Simulation summary

BaSrCaMoO6 (space group F-43m) | DFT (r2SCAN) | volume 14 Å³/atom
As$_{3}$CuGe$_{2}$ (space group Cc, no. 9) | DFT-PBEsol | volume 22 Å³/atom
KZnSb (space group P63/mmc) | r2SCAN+rVV10 | volume 30 Å³/atom [experimental value: volume = 31.24 Å³/atom (diffraction)]
Ru$_{2}$ScTa (space group Fm$\bar{3}$m, no. 225) | r2SCAN+rVV10 | volume 16 Å³/atom
Nb$_{3}$Rh$_{7}$ (space group C2/m, no. 12) | r2SCAN+rVV10 | volume 15 Å³/atom
Cd$_{2}$Se$_{3}$Zn (space group Imm2, no. 44) | HSE06+D3 | volume 26 Å³/atom
Mg$_{5}$Pd$_{2}$ (space group P6$_{3}$/mmc, no. 194) | DFT (r2SCAN) | volume 19 Å³/atom [experimental value: volume = 18.99 Å³/atom (diffraction)]
Cs$_{4}$Ga$_{2}$Se$_{5}$ (space group P$\bar{1}$, no. 2) | r2SCAN+rVV10 | volume 35 Å³/atom [experimental value: volume = 36.44 Å³/atom (diffraction)]
GeMgZn (space group Pnma, no. 62) | DFT (r2SCAN) | volume 18 Å³/atom
Co$_{5}$Ti$_{3}$ (space group Cmmm, no. 65) | DFT (r2SCAN) | volume 13 Å³/atom
NbW$_{5}$ (space group Cmmm, no. 65) | revTPSS | volume 16 Å³/atom
B2 CoFe (space group Pm$\bar{3}$m, no. 221) | DFT (r2SCAN) | volume 11 Å³/atom [experimental value: volume = 11.66 Å³/atom (diffraction)]